First-principles data

1. InAlSb2 (space group P-4m2), P = 3 GPa: r2SCAN meta-GGA volume per atom 31 Å³ per atom
2. luzonite-type InGa3N4: DFT (PBEsol) volume per atom 12 Å³ per atom
3. AuInSb2 (space group Pmm2): HSE06 hybrid DFT (remark: doubtful: it relaxed to a cell whose proportions differ from the given one's by over 8%) volume per atom 24 Å³ per atom
4. BaSrZn4 (space group Imm2): PET-OMat-S (machine-learned potential) (remark: doubtful: it relaxed to a cell whose proportions differ from the given one's by over 8%) volume per atom 26 Å³ per atom
5. SnSiGe2 (space group Pmm2): GAM volume per atom 27 Å³ per atom
6. Nb2IrCo5 (space group Amm2): PET-OMat-S (machine-learned potential) volume per atom 13 Å³ per atom
7. La2Ga2TeSe3 (space group Pm): TPSSh volume per atom 26 Å³ per atom
8. Cu3N (cuprous nitride) (space group Pm-3m), (110) plane strained biaxially by +2.4%: MS-B86bl volume per atom 14 Å³ per atom [experimental value: unstrained Cu3N (Pm-3m): volume = 13.87 Å³/atom (diffraction)]